Simulation summary

| Compound | Symmetry | Case | Method | Remark | Result | experimental value |
|---|---|---|---|---|---|---|
| Al3CuO8Sc2 | No. 1 | - | DFT-PBEsol | - | CBM effective mass 0.50 m0 | - |
| MnCoAs | P4/nmm | -1% biaxial strain in the (001) plane | DFT-PBEsol | - | V/N 12.5 Å3/atom | - |
| S2Ti | No. 164 | biaxial ε_∥ = +2%, (0001) plane | r2SCAN+rVV10 | - | V/N 19.8 Å3/atom | unstrained S2Ti (P-3m1): volume = 19.14 Å³/atom (diffraction) |
| AuCu6 | No. 166 | -1% uniaxial strain parallel to [0001] | DFT-PBEsol | - | V/N 12.3 Å3/atom | - |
| AlCNa3Se | No. 46 | biaxial ε_∥ = +2%, (001) plane | WC | - | CBM effective mass 0.16 m0 | - |
| stannite Cu2SiTe4Zn | No. 121 | - | RPBE | doubtful: it includes the strain energy of another functional's geometry | heat of formation -0.08 eV/atom | - |
| D03 AlFe3 | - | constrained to the Fe3Ga lattice | DFT-PBEsol | - | near-Fermi-level density of states (DOS, window half-width ≈ 0.2 eV) 0.903 states/eV per atom; average electron speed at the Fermi level 2.522 10⁵ m/s; spin polarization near the Fermi level -48.47 %; maximum site-projected spin moment 2.410 μB | unstrained AlFe3 (D03, Fm-3m): ordered moment = 2.14 μB (for Fe, the other Fe site, not Fe1) |
| NbSSe | - | sheet | DFT-PBEsol | - | mean NN distance 2.500 Å; vertical height h between the lowest and highest atoms 3.223 Å; unit-cell parameter a 3.361 Å; avg. NN distance at the Nb site (6 neighbors) 2.524 Å | - |
| NbO6Pb2Zr | No. 123 | Pmmm initial structure | SevenNet-0 (machine-learned potential) | - | E − E(P4/mmm) 0.00 meV/atom | - |
| C2Cd2Re | No. 44 | - | DFT-PBE | doubtful: it includes the strain energy of another functional's geometry | heat of formation 1.02 eV/atom | - |
| C2HfNb | No. 187 | - | DFT-PBE | - | near-Fermi-level density of states (DOS, window half-width ≈ 0.2 eV) 0.435 states/eV per atom | - |
| wurtzite GaN | - | biaxial ε_∥ = +1.6%, (10-10) plane | DFT-PBEsol | - | theoretical lowest direct bandgap 1.399 eV | unstrained GaN (P63mc): band gap = 3.39 eV (bulk) |
| CaCuO2 | No. 123 | - | SevenNet-0 (machine-learned potential) | - | heat of formation -1.81 eV/atom | - |
| Cl2Mg | No. 225 | - | PET-MAD-S 1.6+D3(BJ) (machine-learned potential) | - | energy relative to the 1T phase 351.6 meV/atom | - |
| Pb3Se2Te | No. 164 | biaxial ε_∥ = +1.5%, (0001) plane | DFT-PBEsol | - | energy relative to the unstrained structure 2.782 meV/atom; ⟨σ_∥⟩ (tension positive) 1.004 GPa | - |
| O4TiZr | No. 65 | biaxial ε_∥ = -0.8%, (100) plane | PET-OMAD-S (machine-learned potential) | without LO-TO splitting | highest-frequency Γ mode without LO–TO splitting 786 cm^-1 | unstrained O4TiZr (alloy, Pbcn): highest zone-centre phonon = 799 cm⁻¹ (Raman spectroscopy) |
| Ge2InSbTe5 | No. 156 | - | DFT (LDA) | - | near-Fermi-level density of states (DOS, window half-width ≈ 0.4 eV) 0.291 states/eV per atom | - |
| Mn2O3Rb | No. 166 | - | DFT-r2SCAN | - | maximum site-projected spin moment 4.430 μB | - |
| GeO4Zr | No. 26 | - | DFT-PBE | - | direction-averaged hole mass m_h (harmonic mean) 3.062 m0 | - |
| Zn8S5Se3 | P3m1 | +1% uniaxial strain along [1-100] | DFT-PBEsol | - | theoretical bandgap 1.37 eV | - |
| PtS-type OPt | - | - | DFT-PBEsol | - | min. optical phonon freq. at Γ (imag. as negative) 135.5 cm^-1 | - |
| PbSnSTe | Cm | - | DFT (LDA) | doubtful: it includes the strain energy of another functional's geometry | energy per atom referenced to the R3m atomic arrangement 1.086 meV/atom | - |
| rock-salt CdTe | No. 225 | (001) biaxial strain, ε_∥ = +1%, ε_⊥ = 0 | DFT-PBE | doubtful | electronic density of states at the Fermi level N(E_F) 0.532 states/eV per atom | - |
| C15 Laves phase TaV2 | - | +0.8% uniaxial strain parallel to [111] | DFT-PBEsol | - | V/N 14.6 Å3/atom | unstrained TaV2 (Fd-3m): volume = 15.29 Å³/atom (diffraction) |
| Ge2N4Si | No. 11 | uniaxial ε_[100] = +2%, ε_⊥ = 0 | DFT-PBEsol | - | mean NN distance 1.793 Å; minimum first-shell coordination distance d_min of Si 1.744 Å; maximum first-shell Si–neighbour separation r_max 1.778 Å | - |
| Mo2Nb3W2 | No. 42 | - | DFT (LDA) | - | theoretical bandgap 0.00 eV | - |
| CsF3Tl | No. 221 | - | DFT-PBEsol | - | near-Fermi-level density of states (DOS, window half-width ≈ 0.2 eV) 0.191 states/eV per atom | - |
| cubic perovskite O3PbSn | - | +2% uniaxial strain parallel to [001] | DFT-PBEsol | - | energy relative to the unstrained structure 3.655 meV/atom; longitudinal stress in uniaxial tension (+) or compression (−) 4.457 GPa | - |
| GeMgO3 | No. 12 | uniaxial ε_[100] = +1.5%, ε_⊥ = 0 | DFT-PBE | - | mean NN distance 1.823 Å; minimum first-shell coordination distance d_min of Ge 1.735 Å; maximum first-shell Ge–neighbour separation r_max 1.843 Å | - |
| HfO2 | No. 137 | (001) biaxial strain, ε_∥ = +2.25%, ε_⊥ = 0 | DFT-PBE | - | min. optical phonon freq. at Γ (imag. as negative) -77.23 cm^-1 | - |
| AsFV | No. 65 | - | MACE-MPA-0 (machine-learned potential) | not the ground state | min. optical phonon freq. at Γ (imag. as negative) -111.3 cm^-1 | - |
| Hf2NiPtSn2 | No. 160 | biaxial ε_∥ = -0.75%, (0001) plane | DFT-PBEsol | - | unit-cell parameter a 4.336 Å; c-axis length 21.52 Å; density 12.06 g/cm3; mean NN distance 2.627 Å; minimum first-shell coordination distance d_min of Pt 2.679 Å; maximum first-shell Pt–neighbour separation r_max 2.751 Å | - |